Benchmark for NbSn2 (Fddd)

Band gap. Calculations give 0.00 eV with TM, 0.00 eV with PBEsol, 0.00 eV with optB88-vdW, 0.00 eV with WC, 0.00 eV with MS0, 0.00 eV with PBE, 0.00 eV with r²SCAN, 0.00 eV with SG4, 0.00 eV with SOGGA11, 0.00 eV with LAK, 0.00 eV with vdW-DF2, 0.00 eV with AM05, 0.00 eV with HSE06 and 0.00 eV with LDA. In the lab it is 0 eV (a metal, no gap).

Density. Calculations give 8.011 g/cm³ with PBE, 8.518 g/cm³ with LDA, 8.12 g/cm³ with r²SCAN, 8.342 g/cm³ with PBEsol and 8.21 g/cm³ with r2SCAN+rVV10. Measurements give 8.08 g/cm³.

Volume. Calculations give 21.82 Å³/atom with SG4, 22.2 Å³/atom with HSE06, 22.27 Å³/atom with r2SCAN+rVV10, 22.82 Å³/atom with PET-OMat-S (machine-learned potential), 21.47 Å³/atom with LDA, 22.79 Å³/atom with SevenNet-0 (machine-learned potential), 22.82 Å³/atom with PBE, 22.52 Å³/atom with r²SCAN, 21.92 Å³/atom with PBEsol, 22.44 Å³/atom with PET-MAD-S 1.6 (machine-learned potential) and 22.79 Å³/atom with MACE-MPA-0 (machine-learned potential). Experiment gives 22.19 Å³/atom (diffraction) and 22.12 Å³/atom (diffraction).